Q: What does r2SCAN+rVV10 give for ordered Cs0.75Rb0.25H [Im-3m, #229]?
A: The density is 3.95 g/cm³, the energy above competing phases is 14 meV/atom and the cohesive energy is 1.85 eV/atom.

Q: What does r2SCAN give for Ba2MgSi2(010) surface [Cmcm, #63]?
A: The surface energy is 0.27 J/m².

Q: What does r2SCAN give for BaCaSiSeS3 [Pnma, #62]?
A: The density is 3.20 g/cm³, the energy above competing phases is 26 meV/atom and the cohesive energy is 4.65 eV/atom.

Task: estimate the HSE06+D3 result for BeGaAsI [I-4m2, #119].
Answer: theoretical least direct gap 1.75 eV, density 4.90 g/cm³ and energy above competing phases 186 meV/atom

Q: What does r2SCAN+rVV10 give for NePt3O4 [Pm-3n] (no spin)?
A: The volume is 11.1 Å³ per atom.

Q: What does r2SCAN give for hydrogen at an interstitial site (H_i) in Ca5Pd2Ge [I4/mcm, #140]?
A: The binding energy of one added H atom is 1.01 eV, the volume that one added H atom takes up is -3.8 Å³ and the change of the cell's net moment with one H atom added is -0.36 μB.

Q: What does PET-MAD, on a structure that it relaxed and DFT didn't give for Rh2PbSi(001) surface [Pmmn, #59]?
A: The adsorption energy of COOH by a learned potential, which relaxed the structure is -0.85 eV, the adsorption energy of HCOO by a learned potential, which relaxed the structure is -1.19 eV and the adsorption energy of COOH less that of HCOO by a learned potential, which relaxed the structure is 0.35 eV.

Q: What does r2SCAN give for Sr2SF2 [P-3m1, #164]?
A: The net magnetic moment is 0.00 μB per atom.

Task: estimate the r2SCAN+rVV10 result for MgInCl3 [Pnma].
Answer: density 3.26 g/cm³, energy above competing phases 31 meV/atom and cohesive energy 3.39 eV/atom

Task: estimate the r2SCAN result for LiInSiO4 [Pnma, #62].
Answer: formation energy -2.50 eV per atom

Task: estimate the r2SCAN result for Ni2In-type barium hydride.
Answer: volume 17.1 Å³ per atom
In experiments on BaH2 (Pnma), the volume is 18.54 Å³/atom (diffraction).

Task: estimate the r2SCAN result for SrLaAl4 [P6/mmm, #191].
Answer: density 3.42 g/cm³, energy above competing phases 22 meV/atom, cohesive energy 3.75 eV/atom and states at Fermi level 0.35 per eV per atom